HgPbSe [P3m1], on the lattice of HgSnSe
functional: PBEsol
remark: doubtful: differences from other cells or methods may come from unequal k-meshes, smearings or other settings; without LO-TO splitting
highest optical phonon frequency at Γ: 114 cm-1

ordered HfGe$_{0.25}$Sn$_{0.75}$ [P$\bar{4}$3m, #215]
functional: r2SCAN
volume per atom: 33.0 Å³/atom

Na$_{2}$In$_{3}$Br$_{5}$ [C2/m, #12]
functional: MACE-MPA-0 (machine-learned potential)
incompressibility: 15 GPa

TaW$_{3}$ [Immm, #71], (001) plane strained biaxially by +2%
functional: PBEsol
remark: without LO-TO splitting
highest optical phonon frequency at Γ: 211 cm-1

Y3Sb2Se [P-3m1]
functional: r2SCAN
near-Fermi-level density of states (DOS, window half-width ≈ 0.2 eV): 0.288 states/eV per atom
Drude plasma energy ħω_p averaged over directions: 3.618 eV
Drude plasma frequency for light polarized in the basal plane: 3.874 eV
Drude plasma frequency for light polarized along c: 3.042 eV
direction-averaged ρλ: 26.92 10⁻¹⁶ Ω m²
ab-plane ρ × λ: 23.69 10⁻¹⁶ Ω m²

Mg$_{3}$Te$_{2}$Se [Immm, #71]
functional: SevenNet-0 (machine-learned potential)
volume per atom: 24.7 Å³/atom

NaIn$_{2}$BiI$_{6}$ [R3, #146]
functional: AM05
lowest zone-centre optic mode frequency (negative when imaginary): 26.59 cm-1

YAgAl [P$\bar{6}$m2, #187]
functional: r2SCAN
ΔE$_{f}$: -0.46 eV per atom

CsAu$_{2}$F$_{3}$ [Immm, #71]
functional: LDA
near-Fermi-level density of states (DOS, window half-width ≈ 0.2 eV): 0.305 states/eV per atom

wurtzite zinc(II) oxide [P6$_{3}$mc, #186], (10$\bar{1}$0) plane strained biaxially by -3%
functional: HSE06
theoretical smallest valence-to-conduction band gap at the same k-point: 2.517 eV
mean in-plane stress σ$_{∥}$ (positive = tensile): -5.821 GPa
experiment: unstrained ZnO (wurtzite, P63mc): band gap 3.2 eV

Sr3Al2As3P [C2], +1.2% uniaxial strain along [100]
functional: PBEsol
lowest zone-centre optic mode frequency (negative when imaginary): 56.44 cm-1

BeGeN2 [I-42d], +0.8% biaxial strain in the (100) plane
functional: LAK
theoretical bandgap: 4.17 eV
experiment: unstrained BeGeN2 (Pmc21): band gap 4.9 eV (powder, diffuse reflectance)

Be$_{2}$CdSe$_{2}$Te [Cmc2$_{1}$, #36]
functional: PBEsol
ΔE$_{f}$: -0.58 eV per atom

T′-La$_{2}$PdO$_{4}$
functional: vdW-DF2
ΔE$_{f}$: -2.91 eV per atom

LuIn$_{2}$Al [P4/mmm, #123]
functional: HSE06
lowest zone-centre optic mode frequency (negative when imaginary): 91.61 cm-1

SrCu$_{2}$O$_{2}$ [I4$_{1}$/amd, #141], under uniaxial strain of -1% in the [001] direction
functional: PBEsol
remark: without LO-TO splitting
highest optical phonon frequency at Γ: 621 cm-1

ZnMoO4 [P2/c], +1.5% uniaxial strain along [001]
functional: HSE06
distance from O to its farthest first-shell neighbor: 2.177 Å
average strain perpendicular to the loading direction: -0.607 %

ordered Cd$_{0.25}$Zn$_{0.75}$Se$_{0.5}$Te$_{0.5}$ [Pm, #6], -3.6% biaxial (010) strain at constant perpendicular cell length
functional: SOGGA
energy relative to the unstrained structure: 30.61 meV/atom
mean in-plane stress σ$_{∥}$ (positive = tensile): -5.371 GPa

Rh$_{3}$Sn [Pm$\bar{3}$m, #221]
functional: HSE06
remark: doubtful: it includes the strain energy of another functional's geometry
ΔE$_{f}$: -0.41 eV per atom

CaYS$_{2}$ [P6$_{3}$/mmc, #194]
functional: r2SCAN
length of lattice vector a: 3.908 Å
cell length c: 13.36 Å
density: 3.630 g/cm3
mean nearest-neighbor separation: 2.787 Å

NiIr$_{7}$ [Fm$\bar{3}$m, #225]
functional: r2SCAN
volume per atom: 13.9 Å³/atom

AgCuMn$_{2}$O$_{4}$ [P$\bar{6}$m2, #187]
functional: AM05+SOC
remark: not the ground state
total magnetic moment per atom: 1.00 μB/atom

Co2LiSn [Fm-3m], on the lattice of Co2FeSn
functional: rMS-RPBEl
near-Fermi-level density of states (DOS, window half-width ≈ 0.2 eV): 0.479 states/eV per atom
⟨v$_{F}$⟩: 4.772 10⁵ m/s
maximum atom-resolved spin moment: 0.000 μ_B

BiSeO [I4/mmm, #139]
functional: rMGGAC
electron effective mass m*: 0.30 m_0

Nb2O5 [Pmmn]
functional: r2SCAN
lowest zone-centre optic mode frequency (negative when imaginary): 39.32 cm-1
Tr(κ$_{L}$)/3 at 300 K: 9.729 W/m·K
orientation-averaged phonon thermal conductivity at 300 K for isotopically pure material: 9.735 W/m·K
experiment: Nb2O5 (amorphous): thermal conductivity 1.1 W/(m K) (film, 298 K, after heating to 500 C, picosecond thermoreflectance)

ZrNbSn$_{2}$Sb$_{2}$ [P4mm, #99], fixed ZrNbGe$_{2}$Sb$_{2}$ cell
functional: PBEsol
remark: without LO-TO splitting
highest optical phonon frequency at Γ: 285 cm-1

MgTe [R3m], at 1.5 GPa
functional: HSE06
theoretical bandgap: 3.46 eV
experiment: MgTe (zincblende, F-43m) at ambient pressure: band gap 3.4 eV (direct, low temperature)

ordered Si$_{0.5}$Ge$_{0.1}$Sn$_{0.4}$ [R3m, #160], at a pressure of 2 GPa
functional: rev-vdW-DF2
volume per atom: 26.0 Å³/atom

Ba$_{2}$LaBiO$_{6}$ [C2/m, #12], under uniaxial strain of -3% in the [010] direction
functional: HSE12
theoretical bandgap: 4.21 eV
experiment: unstrained Ba2LaBiO6 (monoclinic double perovskite, C2/m): optical gap 1.77 eV (powder, diffuse reflectance)

Ti$_{2}$WAl$_{5}$ [Pmm2, #25]
functional: PBEsol
theoretical bandgap: 0.00 eV

Sc$_{2}$AlN$_{3}$ [I4/mmm, #139], under uniaxial strain of +0.75% in the [001] direction
functional: QSGW
theoretical bandgap: 1.82 eV

Y$_{3}$Ga$_{2}$InN$_{6}$ [C2/m, #12]
functional: PBEsol
remark: without LO-TO splitting
highest optical phonon frequency at Γ: 656 cm-1